Calculated properties

- Cu5Ag2 [I4/mmm]: r2SCAN volume per atom 13.1 Å³ per atom
- PrRh6Ge4 [P-6m2]: r2SCAN volume per atom 15.7 Å³ per atom
- CsSb2F7 [C2/c, no. 15]: r²SCAN+rVV10 volume per atom 17.4 Å³ per atom [observed: volume = 18.57 Å³/atom (diffraction)]
- TlScO2 [Pmmn, no. 59]: r²SCAN+rVV10 volume per atom 16.2 Å³ per atom
- B20 PtAl: r2SCAN volume per atom 14.5 Å³ per atom
- hexagonal Sc3In [P63/mmc]: r²SCAN+rVV10 volume per atom 22.9 Å³ per atom [observed: volume = 23.13 Å³/atom (diffraction)]
- potassium ozonide [I4/mcm, no. 140]: r2SCAN volume per atom 16.4 Å³ per atom [observed: volume = 16.64 Å³/atom (253 K, diffraction)]
- TiSnO4 [I4_1md, no. 109]: r2SCAN volume per atom 11.3 Å³ per atom
- LiHf4Te8 [C2/m, no. 12]: r2SCAN volume per atom 30.2 Å³ per atom
- ZnAlAsSe [R3m, no. 160]: HSE06+D3 volume per atom 22.1 Å³ per atom
- YPtGa3 [I4mm, no. 107]: r2SCAN volume per atom 18.8 Å³ per atom
- CaGeF6 [R-3, no. 148]: r2SCAN volume per atom 14.2 Å³ per atom
- W2AlB2 [P4/mbm]: r2SCAN volume per atom 10.8 Å³ per atom
- NaBa3RuO6 [R-3c, no. 167]: r2SCAN volume per atom 16.0 Å³ per atom [observed: volume = 15.91 Å³/atom (diffraction)]
- Sr3Ag2O6 [I4/mmm]: HSE06 volume per atom 15.1 Å³ per atom
- InGeSe3 [P-31m, no. 162]: r2SCAN volume per atom 26.9 Å³ per atom
- Hg4CdAs2I4 [P2_1, no. 4]: r²SCAN+rVV10 volume per atom 34.2 Å³ per atom
- Cs2GeS3 [C2/m, no. 12]: r²SCAN+rVV10 volume per atom 33.4 Å³ per atom
- Li4SrGa [Pmma, no. 51]: r2SCAN volume per atom 24.1 Å³ per atom
- Sr2Sc2Ge2O [I4/mmm, no. 139]: HSE06 volume per atom 22.6 Å³ per atom
- Cu2SiO3 [Cmc2_1, no. 36]: HSE06 volume per atom 12.7 Å³ per atom
- Y4CuS3 [Pm-3m, no. 221]: HSE06 volume per atom 21.6 Å³ per atom
- Li3Sn4Se8 [R-3m, no. 166]: r²SCAN+rVV10 volume per atom 23.1 Å³ per atom
- Fe3Ni2 [R-3m, no. 166]: r2SCAN volume per atom 11.4 Å³ per atom
- NaSn4Se8 [R-3m, no. 166]: r²SCAN+rVV10 volume per atom 27.6 Å³ per atom
- Ti4PbC3 [P6_3/mmc, no. 194]: r2SCAN volume per atom 12.8 Å³ per atom
- Cs2Hg3I8 [Cm, no. 8]: r²SCAN+rVV10 volume per atom 44.6 Å³ per atom [observed: volume = 45.23 Å³/atom (294 K, diffraction)]
- Cd4TeSe2S [I-42m, no. 121]: r²SCAN+rVV10 volume per atom 28.9 Å³ per atom
- Y6CoBi2 [P-62m, no. 189]: revTPSS volume per atom 27.2 Å³ per atom
- HoNiCu4 [Cmmm, no. 65]: r2SCAN volume per atom 14.0 Å³ per atom
- strontium cerium oxide [R3c, no. 161]: r2SCAN volume per atom 16.3 Å³ per atom
- zinc-blende boron monophosphide [F-43m, no. 216]: r2SCAN volume per atom 11.7 Å³ per atom [observed: volume = 11.77 Å³/atom (diffraction)]